rhombohedral Cd4SnTe5 (R-3m) / r²SCAN / volume: 28.8 Å3/atom
La4Pb3GeO4 (I4mm) / HSE12s+SOC / volume: 23.4 Å3/atom
monoclinic Bi2O4Sr (C2/m), (100) biaxial strain, ε = -0.75% / rVV10 / volume: 18.3 Å3/atom
1T-Te2V / DFT-LDA (remark: doubtful) / volume: 23.8 Å3/atom [measured: Te2V (C2/m): volume = 24.47 Å³/atom (diffraction)]
trigonal AsP (P-3m1), under 6 GPa / HSE06+D3(BJ) / volume: 17.6 Å3/atom
SrCaSi (P42/mmc) / r²SCAN / volume: 34.0 Å3/atom [measured: SrCaSi (Pnma): volume = 30.63 Å³/atom (diffraction)]
L11 CuNi (R-3m) / EAM (force field) / volume: 11.3 Å3/atom
trigonal ordered Ga2.5Al0.5N2P (P3m1) / r²SCAN / volume: 13.9 Å3/atom
trigonal Cl6KMgP (P312), (10-10) biaxial strain, ε = +2.4% / vdW-DF3-opt1 / volume: 26.8 Å3/atom
rhombohedral ordered Hg0.4Mg0.6S (R3m) / r²SCAN / volume: 24.0 Å3/atom
TiMnTe4 (P-3m1), at 1 GPa / rVV10 / volume: 26.5 Å3/atom
orthorhombic ordered Cs0.25Rb0.5K0.25H (Cmmm) / DFT-LDA / volume: 23.4 Å3/atom
orthorhombic PtRb2Se2 (Immm) / GGA-PBEsol / volume: 28.6 Å3/atom
tetragonal Ni2Ta5 (I4/mmm) / GGA-PBEsol / volume: 15.6 Å3/atom
monoclinic Ca3O4Zn (Pm) / HSE / volume: 15.3 Å3/atom
Y2PdGa (P4/mmm) / GGA-PBEsol / volume: 21.4 Å3/atom